First-principles data

We ran GFN1-xTB (tight binding) on orthorhombic PbSi3C4 (space group Amm2) and found that its mean atomic volume is 13 A^3/atom.
We ran PBEsol on cubic SRO (space group Pm-3m) (under 10 GPa pressure) and found that its mean atomic volume is 11 A^3/atom. Experimentally, SrRuO3 (Pnma) at ambient pressure has a volume of 12.08 Å³/atom (diffraction).
When monoclinic SiGe5N8 (space group Pm) (+1.5% strain along [001], no Poisson relaxation) is calculated with PBEsol, the computed E_gap is 2.3 eV.
We ran PBEsol on hexagonal TaNb5N6 (space group P-62m) (+1.6% equibiaxial strain in (0001)) and found that its lattice strain Δd/d_0 of the (0001) planes is -0.903 %.
We ran PBEsol on ZrTiO4 (space group Pc) (+0.75% uniaxial strain along [100]) and found that its mean atomic volume is 11 A^3/atom.
When cubic RbBi2 (space group Fd-3m) is calculated with r2SCAN, the mean atomic volume is 37 A^3/atom.
When monoclinic SiGe (space group C2/c) (under 1.5 GPa pressure) is calculated with PBE, the m_h* (harmonic average over directions) is 0.146 m₀.
When monoclinic AlGa3O6 (space group Pm) is calculated with HSE06@PBE, the computed lowest direct band-gap energy E_dir is 3.934 eV. Experiment gives Al0.5Ga1.5O3 (alloy, monoclinic beta, C2/m) a band gap of 5.15 eV (film, XPS energy loss onset).
When monoclinic Au6In4SnBi (space group C2/m) is calculated with PBE, the mean atomic volume is 23 A^3/atom.
We ran BLYP on BeMnSeS (space group Pmm2) (remark: not the ground state; doubtful) and found that its m_e* is 1.52 m₀.
We ran PBEsol on Ga2AlAs3 (space group Cm) (Cm order with 50% unlike pairs) and found that its mean atomic volume is 23 A^3/atom.
When rhombohedral AsGaSe2Te (space group R3m) (keeping the SbGaSe2Te lattice) is calculated with PBE+D3(BJ), the computed E_gap is 0.2 eV.
We ran PBEsol on cubic Mg3PH3 (space group Pm-3m) and found that its m_e* is 0.28 m₀.
When hexagonal Sn3Zr3P5N3 (space group P-6) is calculated with PBEsol, the heat of formation is -0.3 eV per atom.
When tetragonal KBiRu2O6 (space group P4/mmm) is calculated with r2SCAN, the mean atomic volume is 12 A^3/atom.
We ran HSE06 on a sheet of TiSnS4 (on the lattice of ZrSnS4) and found that its computed lowest direct band-gap energy E_dir is 1.498 eV.
We ran PBEsol on cubic Mo3Ir (space group Pm-3n) (-1.5% equibiaxial strain in (110)) and found that its mean atomic volume is 15 A^3/atom.
We ran PBEsol on trigonal W3Mo5N8 (space group P3m1) (+2.4% uniaxial deformation along [0001]) and found that its mean atomic volume is 10 A^3/atom.
We ran PBE on Zn3Ge3P4F4 (space group Imm2) (remark: doubtful) and found that its maximum distance from F to its first-shell neighbors is 2.066 Å.
When monoclinic K2TaNbO6 (space group Pm) is calculated with PBE, the mean atomic volume is 13 A^3/atom.
When rhombohedral Si7C4Ge3 (space group R3m) (under 0.5 GPa pressure) is calculated with LDA, the density of electronic states g(E) within roughly 0.4 eV on either side of the Fermi level is 0.239 states/eV per atom.
When trigonal Ag5SnPbO6 (space group P312) (-2.25% uniaxial deformation along [11-20]) is calculated with r2SCAN, the unit-cell edge length c is 6.475 Å, the ρ is 8.421 g/cm3, the mean NN distance is 2.154 Å, the min. Sn–1NN distance is 2.092 Å and the maximum distance from Sn to its first-shell neighbors is 2.102 Å.
We ran LDA on monoclinic ZrPt2NiSi4 (space group Pm) and found that its computed E_gap is 0.0 eV.
We ran PBEsol on hexagonal NiFe (space group P-6m2) and found that its magnetic moment per atom is 1.6 μB/atom. In experiments on Fe0.5Ni0.5 (alloy, Fm-3m), the saturation moment per atom is 1.56 μB (single crystal, 300 K, disordered, volume magnetization).
When orthorhombic HfTiN (space group Pmn21) (+1.2% uniaxial deformation along [010]) is calculated with PBE, the maximum distance from Hf to its first-shell neighbors is 2.238 Å and the strain averaged over the two transverse directions is -0.485 %.
When Hf2Zn (space group I4/mmm) is calculated with LDA, the heat of formation is -0.2 eV per atom.
We ran r2SCAN+D3(BJ) on As (space group Pm-3m) (remark: doubtful) and found that its density of electronic states g(E) within roughly 0.2 eV on either side of the Fermi level is 0.374 states/eV per atom.
We ran PBE+D3(BJ) on rhombohedral MoSeTe (space group R3m) and found that its mean atomic volume is 22 A^3/atom.
When WMo7 (space group P2/m) (+1.6% biaxial strain in the (100) plane) is calculated with PBE, the density of electronic states g(E) within roughly 0.2 eV on either side of the Fermi level is 0.641 states/eV per atom, the strain-induced change in total energy is 9.801 meV/atom and the half-trace of the in-plane stress tensor (compression negative) is 6.490 GPa.
We ran LDA on monoclinic In3AlAs4 (space group Cm) ([001], [010] shear strain component = +0.75%) (remark: doubtful: the gap is so narrow that the bands may be crossed or inverted) and found that its computed E_gap is 0.1 eV.
When triclinic Ag4VFe3O8 (space group P1) is calculated with PBE+U, the heat of formation is -1.4 eV per atom.
We ran PBEsol on tetragonal TiMoN2 (space group P4/mmm) and found that its mean atomic volume is 10 A^3/atom.